Calculated properties

Q: What does HSE give for a nanosheet of Zr4S4TeSe3 (remark: doubtful)?
A: The ionisation energy is 5.8 eV.

Q: What does RPBE give for CuLaOSe (100) in P4/nmm, No. 129 (4.0 Å film)?
A: The ionisation energy is 3.7 eV.

Task: estimate the GGA-PBE result for AlIn2As3 (100) in I-4m2, No. 119 (8.4 Å film).
Answer: ionisation energy 5.0 eV

Experimentally, SnS (Pnma) has an ionisation energy of 4.71 eV (single crystal, 300 K, XPS).
Q: What does GGA-PBE give for the (110) surface of α-SnS in Pnma (3.8 Å film)?
A: The ionisation energy is 5.3 eV.

Task: estimate the r2SCAN+D3(BJ)-ATM result for a nanosheet of Be2PI in R3m, No. 160 (2 layers) (remark: doubtful).
Answer: ionisation energy 5.3 eV

Q: What does GGA-PBE give for zircon-type ScPO4 (110) (7.0 Å film)?
A: The ionisation energy is 7.8 eV.

Measurements on TiO2 (P42/mnm) find an ionisation energy of 8 eV ((110) face).
Q: What does HSE give for rutile TiO2 (100) in P4_2/mnm, No. 136 (11.5 Å film)?
A: The ionisation energy is 8.7 eV.

Task: estimate the HSE06@PBE result for the (110) surface of InGa2N3 in Cmc21 (9.9 Å film).
Answer: ionisation energy 6.2 eV